## GdNbO4 (space group C2/c), +2% uniaxial strain along [010]
HSE06 results
remark: doubtful: the k-points may have missed a band edge, or a crossing of bands
calculated band gap: 5.15 eV
expt.: GdNbO4 (C2/c): optical gap = 4.93 eV (from a fit that allows for excitons, at an unstated temperature, by diffuse reflectance, on a powder)

## Y3PdCd2 (space group P-3m1)
r2SCAN results
calculated band gap: 0.00 eV